IrNaRbF6 in P312, #149 by PBEsol => lattice parameter along the a axis 5.736 Å, unit-cell edge length c 5.839 Å, density 4.139 g cm⁻³, mean distance to the closest neighbouring atom 2.082 Å
C10H2I2O2S2 in P21/c, at 4.5 GPa by r2SCAN+D3(BJ) => lattice parameter along the a axis 3.685 Å, lattice parameter b 6.545 Å, unit-cell edge length c 20.02 Å, density 3.280 g cm⁻³, mean distance to the closest neighbouring atom 1.390 Å, d_min(O–first shell) 1.228 Å; vs experiment: C10H2I2O2S2 (P21/c): a = 4.168, b = 6.676 Å (single crystal, 93.1 K, single-crystal X-ray diffraction, on the paper's own axes)
rhombohedral selenium in R-3, #148 by HSE06+D3 => lattice parameter along the a axis 11.29 Å, unit-cell edge length c 4.834 Å, density 4.425 g cm⁻³; vs experiment: a = 11.4 Å (rhombohedral, X-ray diffraction), density 4.71 g/cm³ (rhombohedral Se6)
CH3N3O2Se in P-1, at 8 GPa by r2SCAN+D3(BJ) => lattice parameter along the a axis 5.313 Å, lattice parameter b 5.601 Å, unit-cell edge length c 6.973 Å, density 3.033 g cm⁻³, mean distance to the closest neighbouring atom 1.261 Å, d_min(N–first shell) 1.125 Å
Pt4Fe2MoCu in P4/mmm, #123, (001) plane strained biaxially by -0.75% by PBEsol => lattice parameter along the a axis 2.696 Å, unit-cell edge length c 15.02 Å, density 15.99 g cm⁻³, mean distance to the closest neighbouring atom 2.644 Å, d_min(Mo–first shell) 2.696 Å, first-shell Mo bond distance (max.) 2.759 Å
V2MgO4 in I4_1/amd, #141, at a pressure of 5 GPa by r2SCAN => lattice parameter along the a axis 5.809 Å, unit-cell edge length c 8.511 Å, density 4.399 g cm⁻³, mean distance to the closest neighbouring atom 1.947 Å, d_min(O–first shell) 1.928 Å, first-shell O bond distance (max.) 2.036 Å; vs experiment: V2MgO4 (spinel, Fd-3m) at ambient pressure: density 4.246 g/cm³ (X-ray density)
PbAu2Ag in Cmc2_1, #36, (100) plane strained biaxially by -1.5% by PBEsol => lattice parameter along the a axis 3.441 Å, lattice parameter b 10.74 Å, unit-cell edge length c 8.718 Å, density 14.62 g cm⁻³, mean distance to the closest neighbouring atom 2.818 Å, d_min(Ag–first shell) 2.792 Å
Co3RuNbTa in R3m, #160 by r2SCAN => lattice parameter along the a axis 4.757 Å, unit-cell edge length c 12.47 Å, density 11.25 g cm⁻³, mean distance to the closest neighbouring atom 2.539 Å
strontium orthogermanate in Fddd, #70, -0.8% [100] uniaxial strain by r2SCAN => lattice parameter along the a axis 6.534 Å, lattice parameter b 10.51 Å, unit-cell edge length c 13.10 Å, density 4.606 g cm⁻³, mean distance to the closest neighbouring atom 1.973 Å, d_min(O–first shell) 1.770 Å
Mn2Ti7 in C2/m, #12, (001) plane strained biaxially by -0.8% by r2SCAN => lattice parameter along the a axis 9.995 Å, lattice parameter b 3.016 Å, unit-cell edge length c 9.652 Å, density 5.367 g cm⁻³, mean distance to the closest neighbouring atom 2.516 Å, d_min(Ti–first shell) 2.457 Å
vanadium monosulfide in Pnma, #62, (010) plane strained biaxially by -1.6% by r2SCAN => lattice parameter along the a axis 5.757 Å, lattice parameter b 3.254 Å, unit-cell edge length c 5.668 Å, density 5.193 g cm⁻³, mean distance to the closest neighbouring atom 2.307 Å, d_min(S–first shell) 2.307 Å; vs experiment: VS (Pnma): a = 5.854, b = 3.31, c = 5.825 Å (diffraction, on the paper's own axes); unstrained VS (hexagonal, P63/mmc): density 4.89 g/cm³ (theoretical density)
Sn4InNi2Au in P-3m1, #164, (11-20) plane strained biaxially by +1% by r2SCAN => lattice parameter along the a axis 4.261 Å, unit-cell edge length c 10.74 Å, density 8.977 g cm⁻³, mean distance to the closest neighbouring atom 2.648 Å, d_min(In–first shell) 2.695 Å, first-shell In bond distance (max.) 2.695 Å
ZrRuCoAl in F-43m by PBEsol => lattice parameter along the a axis 6.115 Å, density 8.081 g cm⁻³, mean distance to the closest neighbouring atom 2.648 Å
Ga2Zn2YCa in P-3m1, #164, (0001) plane strained biaxially by +1% by r2SCAN => lattice parameter along the a axis 4.441 Å, unit-cell edge length c 7.399 Å, density 5.245 g cm⁻³, mean distance to the closest neighbouring atom 2.764 Å, d_min(Y–first shell) 3.053 Å, first-shell Y bond distance (max.) 3.053 Å
Pt2VHfSe8 in P2/m, #10, FM state by r2SCAN+D3(BJ) => lattice parameter along the a axis 6.215 Å, lattice parameter b 3.678 Å, unit-cell edge length c 11.65 Å, density 7.804 g cm⁻³, mean distance to the closest neighbouring atom 2.538 Å, angle between the a and c axes of the conventional cell 90.94 deg
Zn2CoMgO6 in R3, #146, at a pressure of 5 GPa by r2SCAN => lattice parameter along the a axis 4.992 Å, unit-cell edge length c 13.18 Å, density 5.428 g cm⁻³, mean distance to the closest neighbouring atom 1.876 Å, mean bond length between the Co site and its 6 nearest neighbours 1.839 Å
Pd5Ni5Nb2 in Pmmm, #47 by r2SCAN => lattice parameter along the a axis 3.717 Å, lattice parameter b 3.850 Å, unit-cell edge length c 11.32 Å, density 10.37 g cm⁻³, mean distance to the closest neighbouring atom 2.624 Å
Mg3Y3Hg3TlIn2 in Imm2 by r2SCAN => lattice parameter along the a axis 5.123 Å, lattice parameter b 15.32 Å, unit-cell edge length c 7.256 Å, density 8.022 g cm⁻³, mean distance to the closest neighbouring atom 3.106 Å, d_min(Mg–first shell) 3.084 Å
carbon dioxide in P4_2/mnm, #136, at a pressure of 8 GPa by HSE06+D3 => lattice parameter along the a axis 3.823 Å, unit-cell edge length c 4.351 Å, density 2.299 g cm⁻³, mean distance to the closest neighbouring atom 1.158 Å, d_min(O–first shell) 1.158 Å, first-shell O bond distance (max.) 1.158 Å; vs experiment: CO2 (cubic, Pa-3) at ambient pressure: density 1.56 g/cm³ (194 K)
NbHfGe2 in P-6m2, #187, at a pressure of 5 GPa by PBEsol => lattice parameter along the a axis 3.885 Å, unit-cell edge length c 5.481 Å, density 9.659 g cm⁻³, mean distance to the closest neighbouring atom 2.614 Å, mean bond length between the Hf site and its 6 nearest neighbours 2.658 Å
C4H6Cl10Ge4 in P-1, #2, +1% [010] uniaxial strain by HSE06+D3 => lattice parameter along the a axis 6.369 Å, lattice parameter b 8.641 Å, unit-cell edge length c 9.335 Å, density 2.336 g cm⁻³, mean distance to the closest neighbouring atom 1.669 Å, d_min(C–first shell) 1.093 Å
GaIn7Se4S4 in P3m1, #156, at a pressure of 1 GPa by HSE06+D3 => lattice parameter along the a axis 3.884 Å, unit-cell edge length c 32.80 Å, density 5.105 g cm⁻³, mean distance to the closest neighbouring atom 2.547 Å, d_min(Se–first shell) 2.600 Å, first-shell Se bond distance (max.) 2.603 Å
ScGe2BiTe5 in R3m, #160 by r2SCAN+rVV10 => lattice parameter along the a axis 4.179 Å, unit-cell edge length c 54.27 Å, density 6.295 g cm⁻³, mean distance to the closest neighbouring atom 2.890 Å
La2RhPt3Si4 in P-4m2 by r2SCAN => lattice parameter along the a axis 4.249 Å, unit-cell edge length c 9.992 Å, density 9.924 g cm⁻³, mean distance to the closest neighbouring atom 2.618 Å